Calculated properties

alpha-Bi2O3 (P21/c) was studied in vdW-DF2, where its mean atomic volume equals 18.3 A^3/atom. In experiments on it, the volume is 16.47 Å³/atom (diffraction).
K3B6O10Br (R3m) was studied in PBE0, where its mean atomic volume equals 13.2 A^3/atom. Experimentally, it has a volume of 13.12 Å³/atom (296 K, diffraction).
Within rVV10, hexagonal tantalum diboride is found to have a mean atomic volume of 9.3 A^3/atom. In experiments on it, the volume is 8.81 Å³/atom (diffraction).
A15 Zr3Au (Pm-3n) was studied in optB88-vdW, where its mean atomic volume equals 20.9 A^3/atom. In experiments on it, the volume is 20.64 Å³/atom (diffraction).
Within revPBE, tantalum tetrachloride (TaCl4) (C2/m, monoclinic) is found to have a mean atomic volume of 41.5 A^3/atom. Experimentally, it has a volume of 24.57 Å³/atom (diffraction).
Rb4GeP4Se12 (Pca21, orthorhombic) was studied in r2SCAN meta-GGA, where its mean atomic volume equals 31.6 A^3/atom. Experiment gives it a volume of 30.18 Å³/atom (293 K, diffraction).
Within vdW-DF3-opt2, CuBa2TeO6 (C2/m, monoclinic) is found to have a mean atomic volume of 14.3 A^3/atom. When CuBa2TeO6 (I4/m) is measured, the volume is 13.50 Å³/atom (diffraction).
Within r²SCAN+rVV10, spinel cadmium chromite is found to have a mean atomic volume of 11.3 A^3/atom. In experiments on it, the volume is 11.34 Å³/atom (diffraction).